Calculated properties

crystal	symmetry	system	measured	theory	average volume per atom [Å³ per atom]
molybdenum mononitride	Pnma, #62	under uniaxial strain of -2.4% in the [001] direction	unstrained MoN (P63mc): volume = 10.01 Å³/atom (diffraction)	PET-MAD-S 1.6 (machine-learned potential)	10
CaInAlSe₄	I4̄, #82	-	-	DFT-r2SCAN	29
InAsF₆	R3̄, #148	-	-	DFT-r2SCAN	15
Mg2Pt10As3P	C2	-	-	DFT-PBEsol	16